First-principles data

Within PBE+D3(BJ), P2TeO8 in Pnnm (started as Pnnm) is found to have an a-axis lattice constant of 6.787 Å, a lattice constant b of 7.656 Å, a length of lattice vector c of 5.208 Å, a density ρ of 3.897 g/cm^3, an average nearest-neighbor distance ⟨dNN⟩ of 1.582 Å and a shortest interatomic distance involving Te of 1.948 Å.

Within GW (G₀W₀@PBEsol), SnSi₅C₆ in P3m1 is found to have a calculated smallest direct gap of 3.215 eV.

ordered Sn₀.₂₅Si₀.₇₅ in P4̄m2 was studied in HSE06, where its calculated smallest direct gap equals 1.053 eV.

Within PBEsol, TiGe₂ in Immm is found to have a formation energy from the elements of -0.37 eV atom⁻¹.

Within PBEsol, keatite (SiO₂) is found to have a formation energy from the elements of -2.88 eV atom⁻¹. In experiments on SiO2 (low-temperature quartz, P3121), the formation enthalpy is -911.5 kJ/mol (298 K).

Within PET-OMat-S (machine-learned potential), CdCu3S4 in P3m1 (remark: without LO-TO splitting) is found to have a highest optical phonon frequency at Γ of 309 cm^-1.

Within PBE, L10 CoPd (opposite spins on successive (001) layers) is found to have a density of states within about 0.4 eV of the Fermi energy of 1.460 states/eV per atom, a max. atomic spin moment ms of 1.963 Bohr magnetons and an E − E(FM start) of 59.71 meV per Co atom. Experiment gives Co0.5Pd0.5 (alloy, Fm-3m) an ordered moment of 1.97 μB (for Co, magnetic diffuse neutron scattering).

Within r2SCAN, CuBaH₃ in Pm3̄m (remark: doubtful) is found to have a density of states within about 0.2 eV of the Fermi energy of 0.050 states/eV per atom.

Li₅CoF₈ in R3̄m was studied in r2SCAN, where its net magnetization equals 0.00 Bohr magnetons per atom.

Within PBEsol, rock-salt AgCl in Fm-3m (-1.5% uniaxial strain along [110]) is found to have a static dielectric constant κ of 12.2. Measurements on unstrained AgCl (Fm-3m) find a static permittivity of 11.2 (293 K, at 10 kHz).

Within SevenNet-0 (machine-learned potential), MgTa₂O₆ in P4̄2₁m is found to have a formation energy from the elements of -2.88 eV atom⁻¹.

Pb₄Sb₂S₅Te₂ in R3̄m (-1.6% [11̄00] uniaxial strain) was studied in rev-vdW-DF2 (remark: doubtful: the gap is so narrow that the bands may be inverted), where its conduction-band effective mass equals 0.09 mₑ.

pyrochlore Sm₂Hf₂O₇ was studied in r2SCAN+D3(BJ), where its net magnetization equals 0.91 Bohr magnetons per atom.

InAl₂N₃ in Cm ((010)-plane biaxial strain: +1%) was studied in SevenNet-l3i5 (machine-learned potential), where its average volume per atom equals 12.5 Å^3/atom.

Within PET-OMat-S (machine-learned potential), FePtPdNi in Pmmm is found to have an average volume per atom of 13.6 Å^3/atom.

GeSi₂O₆ in C2 ((001)-plane biaxial strain: +2%) was studied in PBEsol, where its strain energy Es equals 1.670 meV per atom and its mean in-plane stress σ∥ (positive = tensile) equals 1.356 GPa.

Within HSE03, In₅AlP₅As in P3m1 (ε = +2.4% along [11̄00], all other strain components zero) is found to have a calculated band gap Eg of 0.97 eV.

Within LDA, defect chalcopyrite HgGa₂Te₄ in I4̄ is found to have a formation energy from the elements of -0.24 eV atom⁻¹.

InBGe in P6₃/mmc was studied in r2SCAN, where its formation energy from the elements equals 0.44 eV atom⁻¹.

Ba₃ZrTi₂O₉ in Cmm2 ((100)-plane biaxial strain: +1.6%) was studied in r2SCAN, where its strain energy Es equals 5.610 meV per atom and its mean in-plane stress σ∥ (positive = tensile) equals 4.303 GPa.

Within PET-OMat-S (machine-learned potential), HfTi₂N₂O in I4mm ((001)-plane biaxial strain: -4.5%) is found to have a strain energy Es of 88.80 meV per atom and a mean in-plane stress σ∥ (positive = tensile) of -32.22 GPa.

Ti in Fm-3m was studied in spline MEAM (force field), where its Voigt–Reuss–Hill shear modulus equals 40.17 GPa, its Young's modulus (Voigt–Reuss–Hill average) equals 106.1 GPa and its E − E_hcp equals 38.72 meV per atom. Experimentally, Ti (P63/mmc) has a shear modulus of 44.8 GPa (99.0% Ti). Experimentally, Ti (hcp, P63/mmc) has a Young's modulus of 116 GPa (293 K).

Within optB86b-vdW, AlBAs₂ in P3̄m1 is found to have a calculated band gap Eg of 0.00 eV.

SiZrGe₂O₈ in Pmm2 was studied in LDA, where its calculated band gap Eg equals 2.24 eV.